rock-salt LaS (Fm-3m)
functional: PET-OMat-S (machine-learned potential)
atomic volume: 25.4 Å^3/atom
experiment: volume 25.08 Å³/atom (diffraction)

half-Heusler ScNiBi, biaxial ε∥ = -1.6%, (001) plane
functional: SevenNet-0 (machine-learned potential)
atomic volume: 20.0 Å^3/atom

Sc₂Ti₂O₇ (C2/m), biaxial ε∥ = -0.75%, (010) plane
functional: PET-OMat-S (machine-learned potential)
atomic volume: 13.4 Å^3/atom

CsRbBi2F8 (P2/m)
functional: CHGNet 0.3.0 (machine-learned potential)
atomic volume: 19.6 Å^3/atom

C₂Si₃ (R3̄m)
functional: DFT (r2SCAN)
atomic volume: 11.6 Å^3/atom

ThCoGa₄ (Cmcm)
functional: r2SCAN+SOC
atomic volume: 17.6 Å^3/atom

cubic perovskite RbPbBr₃, P = 2 GPa
functional: DFT (PBE)
atomic volume: 39.3 Å^3/atom

Er₂CoSn₂ (C2/m)
functional: DFT (PBE)
atomic volume: 22.8 Å^3/atom